Calculated properties

[DFT-r2SCAN] MnAgCuAl (F-43m, cubic), +2% (001) biaxial strain: calculated VBM–CBM gap = 0.00 eV
[PET-OMat-S (machine-learned potential)] V2Mn (P-3m1, trigonal) (remark: without LO-TO splitting): highest Γ-point phonon frequency = 308 1/cm
[DFT-PBEsol] antiperovskite Ti3InN, +2% (001) biaxial strain: average volume per atom = 14.5 Å^3/atom
[DFT-HSE06] BaAuZn2Pb (I4mm): electronic DOS in a window of about ±0.2 eV centered on the Fermi energy = 0.333 states/eV per atom, GH = 21.85 GPa, VRH Young's modulus = 57.20 GPa, elastic tensor component C11 = 96.21 GPa, elastic tensor component C12 = 10.73 GPa, elastic tensor component C13 = 41.47 GPa
[DFT-r2SCAN] Ga4NPAs2 (I-42m): ρ = 5.221 g cm⁻³, mean nearest-neighbour distance = 2.267 Å, lattice parameter a = 5.349 Å, lattice constant c = 21.06 Å
[DFT-r2SCAN] C4H8N10O8 (P-1, triclinic), +1.5% (001) biaxial strain (remark: doubtful): hole effective mass (harmonic mean over directions) = 6.375 m0
[PET-OMAD-S (machine-learned potential)] Nb3WO6 (R3, rhombohedral): average volume per atom = 11.1 Å^3/atom
[DFT-PBEsol] Ti2CrMo (P4/mmm, tetragonal): electronic DOS in a window of about ±0.2 eV centered on the Fermi energy = 1.347 states/eV per atom, average Fermi velocity = 3.588 10⁵ m/s, near-EF spin polarization = -22.94 %, highest spin magnetic moment among all atomic sites = 1.678 μ_B
[r2SCAN+D3(BJ)] TaNbReS6 (Cm): mean bond length between the Re site and its 6 nearest neighbours = 2.455 Å
[DFT-HSE06] In4Ga3P6Sb (R3m, rhombohedral): calculated VBM–CBM gap = 0.32 eV
[MACE-MPA-0 (machine-learned potential)] Pb3Zn4S5Se2 (R3m, rhombohedral) (remark: without LO-TO splitting): highest Γ-point phonon frequency = 282 1/cm
[DFT-r2SCAN] Fe3Sn4 (C2/m, monoclinic), under 3 GPa pressure: electronic DOS in a window of about ±0.4 eV centered on the Fermi energy = 0.467 states/eV per atom, highest spin magnetic moment among all atomic sites = 2.610 μ_B
[DFT-r2SCAN] Sc4AuAg2Al (R-3m, rhombohedral): average volume per atom = 19.7 Å^3/atom
[DFT-PBEsol] InB4N2As3 (R3m, rhombohedral): heat of formation = 0.09 eV atom⁻¹
[DFT-PBEsol] MgHfZn (P4/nmm, tetragonal): lowest q = 0 optical phonon frequency ν_opt (minus sign if imaginary) = 88.22 1/cm
[DFT-PBEsol] ordered Cs1.5Li1.5As (R-3m, rhombohedral): average volume per atom = 32.8 Å^3/atom
[SevenNet-0 (machine-learned potential)] MnPd (P4/mmm), +1% biaxial strain in the (001) plane (remark: not the ground state; doubtful: it relaxed to a cell whose proportions differ from the given one's by over 8%): energy difference ΔE with respect to the unstrained lattice = 0.015 meV/atom, average in-plane stress (tensile positive) = 0.002 GPa
[DFT-HSE06] BaIrPb (P4/nmm, tetragonal): heat of formation = -0.30 eV atom⁻¹
[PET-MAD-S 1.6 (machine-learned potential)] Ga5AlN3As3 (P3m1, trigonal): heat of formation = -0.26 eV atom⁻¹
[DFT-r2SCAN] EuFCl (P4/nmm, tetragonal): highest spin magnetic moment among all atomic sites = 6.598 μ_B
[rVV10] carbon disulfide (Cmce, orthorhombic), under 0.5 GPa pressure (remark: doubtful): hole effective mass (harmonic mean over directions) = 0.935 m0
[WC] Sn4SSe2Te (P4mm, tetragonal): calculated VBM–CBM gap = 0.00 eV
[DSH] rhombohedral sulfur (R-3, rhombohedral), +2.25% (0001) biaxial strain: calculated VBM–CBM gap = 4.30 eV; vs expt.: unstrained S (native sulfur, Fddd): band gap 2.6 eV (approximate)
[DFT-PBEsol] Ba2TbSbO6 (Fm-3m, cubic): average volume per atom = 15.0 Å^3/atom; vs expt.: volume 15.09 Å³/atom (diffraction)